Calculations on Bi1 Cd2 O6 Sb1 in R-3 (on the lattice of Zn2BiSbO6) with DFT (PBEsol) yield an ε(0) of 22.5. Calculations on B6 Hf2 Sc1 in P6/mmm with r2SCAN+rVV10 yield a calculated energy band gap of 0.00 eV. With HSE06 hybrid DFT, we obtain for Ga6P3Sb2As in Cm a formation energy of -0.36 eV per atom. Calculations on ordered K2S0.5Se0.5 in C2/m with r2SCAN+rVV10 yield an average electron effective mass of 0.30 m_e. Calculations on ferroelectric LiNbO3 in R3c with MN12-SX yield a calculated direct band gap of 5.429 eV. Measurements on LiNbO3 (R3c) find a smallest direct gap of 4.12 eV (optical absorption). With HSE06 hybrid DFT, we obtain for Cu4 Nb1 Pd1 in F-43m a ν_H of 0.301, a longitudinal wave speed c_L in a polycrystal of 5.384 km s⁻¹, an aggregate shear-wave velocity V_S of 2.873 km s⁻¹ and a θ_D from elastic constants of 405.7 K. With r2SCAN+D3(BJ), we obtain for epsilon-InSe in P-6m2 (remark: doubtful) a c-axis component of the lattice thermal conductivity tensor at 300 K of 1.212 W/mK. Measurements on InSe (R3m) find a thermal conductivity of 0.76 W/(m K) (along c, 295 K, time-domain thermoreflectance). With rigid-ion Morse (force field), we obtain for Li2 O4 Sr1 Ti1 in I-42m a C44 of 28.37 GPa, a ν_H of 0.310, a longitudinal wave speed c_L in a polycrystal of 6.014 km s⁻¹, an aggregate shear-wave velocity V_S of 3.156 km s⁻¹ and a θ_D from elastic constants of 455.1 K. Calculations on Cu2 P1 S4 in I-42m (-1.2% biaxial strain in the (001) plane) with r2SCAN meta-GGA yield an electronic DOS in a window of about ±0.2 eV centered on the Fermi energy of 0.939 states/eV per atom, an E_strain of 0.172 meV atom⁻¹ and a mean in-plane normal stress in the tension-positive convention of -0.148 GPa. Calculations on Co1 H6 Y1 in R-3m with r2SCAN meta-GGA yield an average electron effective mass of 0.68 m_e. Calculations on ordered Mg0.5Cd0.5Se0.5Te0.5 in R3m with DFT (PBEsol) (remark: doubtful) yield a ⟨ε_∞⟩ of 6.672, a lattice thermal conductivity (κ_xx + κ_yy + κ_zz)/3 at 300 K of 5.993 W/mK, a lattice thermal conductivity perpendicular to the c axis at 300 K of 6.463 W/mK, a c-axis component of the lattice thermal conductivity tensor at 300 K of 5.054 W/mK, an isotopically pure lattice thermal conductivity κ_pure at 300 K, averaged over x, y and z of 6.147 W/mK and a zero-frequency electronic refractive index (directional average) of 2.583. With DFT (PBEsol), we obtain for ordered In0.5Al0.25Ga0.25Se in C2 a volume per atom of 27.4 Å³/atom. With r2SCAN meta-GGA, we obtain for As1 Ge1 La2 Pd2 in P-6m2 (at 1 GPa) a relative change in volume ΔV/V_0 of -1.060 %. With DFT-LDA, we obtain for fluorite-type CoSi2 in Fm-3m (+6.75% shear strain between [110] and [001]) (remark: without LO-TO splitting) a highest-frequency Γ mode without LO–TO splitting of 368 cm^-1. Calculations on Ca2CdZn2Te5 in I-4m2 with r2SCAN meta-GGA yield a density of 4.485 g/cc, a mean nearest-neighbor separation of 2.808 Å, an a-axis lattice constant of 4.567 Å, a cell parameter along the c axis of 34.13 Å and a Ca-site bond length averaged over the 4 nearest neighbours of 3.032 Å. With SevenNet-0+D3(BJ) (machine-learned potential), we obtain for AuSbS2 in Pnma (remark: without LO-TO splitting) a highest-frequency Γ mode without LO–TO splitting of 320 cm^-1. With HSE06 hybrid DFT, we obtain for tetragonal CsAgCl2 a density of 3.968 g/cc, a mean nearest-neighbor separation of 2.822 Å, an a-axis lattice constant of 5.109 Å, a cell parameter along the c axis of 9.994 Å and an Ag-site bond length averaged over the 5 nearest neighbours of 2.694 Å. With PBEsol+SOC, we obtain for Ba1 Mn1 Sb1 in P4/nmm (remark: not the ground state) an electronic DOS in a window of about ±0.2 eV centered on the Fermi energy of 0.744 states/eV per atom, a maximum local spin moment of 3.619 Bohr magnetons and a max. abs. orbital moment on a single atom of 0.043 Bohr magnetons. Calculations on ordered CaS0.2Te0.8 in I-4m2 with DFT (PBEsol) (remark: doubtful) yield a harmonic mean of the directional hole effective masses of 2.299 m_e. With HSE06 hybrid DFT, we obtain for Ga1 Y1 in Cmcm a lowest optical-branch frequency at the BZ center (negative for an imaginary mode) of 96.77 cm^-1. Calculations on Si-III (+1% biaxial strain in the (110) plane) with PET-OMat-S (machine-learned potential) (remark: without LO-TO splitting) yield a highest-frequency Γ mode without LO–TO splitting of 443 cm^-1. When unstrained Si (Fd-3m) is measured, the highest zone-centre phonon is 523 cm⁻¹ (298 K, Raman scattering). With PBEsol+DMFT, we obtain for Cu1 Sc1 Ti1 in P4/nmm a largest paramagnetic-state d-shell local moment at long times of 0.155 Bohr magnetons, a largest instantaneous d-shell magnetic moment of 1.680 Bohr magnetons and a quasiparticle mass renormalisation of 1.065. With MS-PBEl, we obtain for Co1 Cr1 Ni2 in P4/mmm a total magnetic moment per atom of 0.93 Bohr magnetons per atom. Calculations on Fe2 In1 Mn1 in Fm-3m with PET-OMat-S (machine-learned potential) (remark: not the ground state) yield a formation energy of 0.25 eV per atom. Calculations on Mg2Al2S3Te2 in P-3m1 with r2SCAN+D3(BJ) yield a formation energy of -1.21 eV per atom. With MACE-MPA-0 (machine-learned potential), we obtain for ordered Pd2Ge0.5Si0.5 in P4/mmm (remark: without LO-TO splitting) a highest-frequency Γ mode without LO–TO splitting of 318 cm^-1. With HSE06 hybrid DFT, we obtain for ZrCo2Sb2 in I4/mmm a volume per atom of 17.8 Å³/atom. With DFT (PBEsol), we obtain for ordered Mg0.5Zn1.5SiS4 in R-3m a longitudinal wave speed c_L in a polycrystal of 6.279 km s⁻¹, an aggregate shear-wave velocity V_S of 3.243 km s⁻¹ and a θ_D from elastic constants of 414.2 K. Calculations on N6 Ta1 W5 in P3m1 with DFT (PBEsol) yield a lowest optical-branch frequency at the BZ center (negative for an imaginary mode) of 22.35 cm^-1. With DFT-LDA, we obtain for Cl5 F3 Pd2 in Cm (-3.6% biaxial strain in the (001) plane) (remark: doubtful: the gap is so narrow that the bands may be crossed or inverted) a calculated energy band gap of 0.07 eV. With r2SCAN meta-GGA, we obtain for Ba2 Ga1 O4 in I4/mmm (remark: doubtful) an electron-phonon resistivity at 300 K of 91.0 μΩ·cm. With HSE06 hybrid DFT, we obtain for As1 N2 Nb4 P1 in P-6m2 a volume per atom of 13.6 Å³/atom.